Calculated properties

NaBaYWO6 (F-43m, no. 216) / HSE06 / calculated least direct gap: 3.96 eV
ZnIn2SnP4 (I-42m, no. 121) / HSEsol / calculated least direct gap: 1.52 eV / density: 4.73 g/cm³ / energy above competing phases: 7 meV/atom
Ca3In2O6 (Pmc21, no. 26) / HSE06 / calculated least direct gap: 3.81 eV / calculated band gap with spin-orbit coupling: 3.81 eV
Cd2ZnTe2Se (Cmc21, no. 36) / HSE06+D3 / calculated least direct gap: 1.85 eV / calculated band gap with spin-orbit coupling: 1.62 eV / density: 5.90 g/cm³ / energy above competing phases: 29 meV/atom
Sr2CdIrO6 (P21/c, no. 14) / r2SCAN / calculated least direct gap: 0.89 eV
OsSbS (P21/c, no. 14) / HSE06 / calculated least direct gap: 2.10 eV / density: 10.40 g/cm³ / energy above competing phases: -35 meV/atom [observed: band gap 1.2 eV (powder, 300 K, handbook value), density 10.35 g/cm³ (arsenopyrite type, 298 K, X-ray density)]
Rb2AgTaS4 (Fddd) / r2SCAN+rVV10 / calculated least direct gap: 2.82 eV
InNbO3 (I41md, no. 109) / HSE06 / calculated least direct gap: 1.00 eV / calculated band gap with spin-orbit coupling: 0.44 eV
alpha-PbO2-type MgF2 / HSE06 / calculated least direct gap: 9.66 eV [observed: MgF2 (P42/mnm): band gap 12.2 eV]
USb2O6 (C2/m, no. 12) / HSE06 / calculated least direct gap: 2.60 eV
Bi6WO12 (R-3) / HSE06 / calculated least direct gap: 3.62 eV
Cs4InBi3 (P21/c, no. 14), nonmagnetic calculation / r2SCAN+rVV10 / calculated least direct gap: 0.55 eV